Within HSE, Ag19AuSn8 (space group P1) is found to have a DOS near E_F (about ±0.4 eV) of 0.263 states/eV per atom. Within HSE, I substituting for S (site 3 of 4) in RbNbS3 (space group Cm) (1 in 18) is found to have a ΔE_sub of 0.44 eV. V substituting for Cr in CrRu2Sn (space group R-3m) (1 in 8) was studied in GGA-PBEsol, where its spin polarisation in the vicinity of the Fermi level equals 10.96 %, its net magnetic moment of the simulation cell (spin only) equals 2.323 μ_B and its max. atomic spin moment m_s equals 2.419 μ_B. Within HSE, the (110) surface of Hf2FeCu (space group Fm-3m) (4.5 Å film) is found to have a work function Φ of 3.97 eV. The (11-20) surface of MgHf2C (space group R-3m) (4.9 Å film) was studied in HSE, where its DOS near E_F (about ±0.2 eV) equals 0.822 states/eV per atom. Within r²SCAN, a neutral Cu-on-Ta antisite in TaRhCu4 (space group F-43m) (24-atom cell) is found to have a DOS near E_F (about ±0.4 eV) of 0.490 states/eV per atom. A P-for-S substitution (site 1 of 4) in InBi3S6 (space group Cmc21) (1/24 substitution) was studied in DD-r2SCANH (remark: doubtful), where its calculated largest E_g near the Fermi energy equals 0.986 eV. Within HSE, the (100) surface of LaCoGe3 (space group I4mm) (6.5 Å film) is found to have a calculated E_g of 0.00 eV. In the lab, bulk LaCoGe3 (I4mm) shows a band gap of 0 eV (a metal, no gap).